Crystal, Symmetry, System, lab value, Method, Remark, Result
ordered PtGe0.5Si0.5 (010) surface, Pmc2_1, d_slab = 6.0 Å, -, WC, -, workfunction 4.82 eV
In2Al8P5Sb2As3, Cm, -, -, rSCAN, -, calculated E_gap 0.72 eV
Mg3Cd3S3Te2Se, P31m, -, -, DFT-LDA, -, calculated E_gap 0.76 eV
intermetallic MnCoPdNi (110) surface, Pmm2, d_slab = 6.3 Å, -, GGA-PBEsol, -, mean nearest-neighbour distance 2.442 angstrom; film thickness (nucleus to nucleus) 4.504 angstrom; minimum nearest-neighbour distance 2.369 angstrom
LaTaN2O, Fmmm, -, "LaTaN2O (alloy, Imma): band gap 2.0 eV (optical measurement)", GGA-PBEsol, -, calculated minimum direct band gap 0.806 eV
ordered Ge0.25Si0.75O2, C2, -, -, PBE+D3, -, calculated largest gap near E_F 4.678 eV; calculated E_LUMO − E_HOMO 4.678 eV
ReVS3Te, Pmn2_1, "2D form, number of layers: 1", -, DFT-LDA, doubtful, ionisation energy 4.82 eV
3R-MoS2, -, -, -, PBE+D3(BJ), -, calculated E_gap 0.77 eV
Pb3S2Se (11-20) surface, P-3m1, d_slab = 6.4 Å, -, GGA-PBE, -, workfunction 4.27 eV
intermetallic AgAl (10-11) surface, R-3m, d_slab = 7.7 Å, -, r2SCAN meta-GGA, -, workfunction 4.07 eV
ordered Ge0.9Si0.1, R3m, "In-on-Ge substitution (In(Ge)) (site 4 of 9), substitution level 1/36", -, PET-MAD-S 1.6 (machine-learned potential), -, energy of substitution 0.56 eV
ZnZrI6 (zinc zirconium iodide), R3, "neutral interstitial H (H(i)), supercell size: 32 atoms", -, PBE+D3(BJ), -, largest atomic shift in the host crystal 0.404 angstrom
LiFeP (lithium iron phosphide), P4/nmm, "(100) surface, d_slab = 3.7 Å", -, r2SCAN meta-GGA, doubtful: it includes the strain energy of another functional's geometry, surface energy 1.73 J m-2
PtNiSi2 (platinum nickel silicide), P4mm, "(110) surface, d_slab = 4.6 Å", -, MACE-MPA-0 (machine-learned potential), -, surface energy 0.79 J m-2
orthorhombic BaCl2, Pnma, -, "a = 7.878, b = 4.731, c = 9.415 Å (diffraction, on the paper's own axes), density 3.856 g/cm³ (listed as specific gravity)", r2SCAN meta-GGA, -, unit-cell parameter a 7.895 angstrom; cell parameter along the b axis 4.745 angstrom; c-axis lattice parameter 9.464 angstrom; volumetric mass density 3.901 g cm⁻³; mean nearest-neighbour distance 3.126 angstrom; minimum nearest-neighbour distance 3.074 angstrom
Co2NiSi6, P-3m1, "(11-20) surface, 3.8 Å film", -, r2SCAN meta-GGA, -, DOS near E_F (about ±0.2 eV) 0.438 states/eV per atom
Sb4S3Se3, Pmc21, -, -, PBE+D3(BJ), -, volume 24.7 Å³ per atom
Rh, P63/mmc, "neutral O interstitial, 36-atom cell, from the pure elements", -, MACE-MPA-0 (machine-learned potential), -, defect formation enthalpy ΔH_f 1.77 eV
MgGeN2 (11-20) surface, P3m1, d_slab = 6.4 Å, -, SevenNet-0 (machine-learned potential), -, surface energy 1.09 J m-2
HfZrN2, P-6m2, -, -, PET-OMAD-S (machine-learned potential), -, elastic constant C44 139.0 GPa; Poisson's ratio (Hill) 0.239
MgGePAs (11-20) surface, R3m, d_slab = 6.0 Å, -, GGA-PBEsol, -, surface energy 0.48 J m-2
L10 NiFe (110) surface, -, d_slab = 7.0 Å, -, GGA-PBEsol, -, surface energy 2.80 J m-2
C16 Zr2Ni (101) surface, -, d_slab = 4.0 Å, -, GGA-PBEsol, -, workfunction 3.64 eV
Sb2SeTe2, R3m, "2D form, 2-layer", "bulk Sb2SeTe2 (alloy, R-3m): band gap 0.42 eV (98 K, FTIR)", DFT-LDA, -, calculated E_gap 0.32 eV